First-principles data

1. Al<sub>3</sub>Mn<sub>2</sub>Hf<sub>2</sub> (P6/mmm): hybrid DFT (HSE06) (remark: not the ground state) computed energy gap 0.00 eV
2. hexagonal gallium phosphide, ε<sub>biax</sub> = +1% in the (11-20) plane: hybrid DFT (HSE06) computed energy gap 2.11 eV; vs experiment: GaP (P63mc): band gap 2.19 eV (nanostructure, film, 10 K, photoluminescence excitation)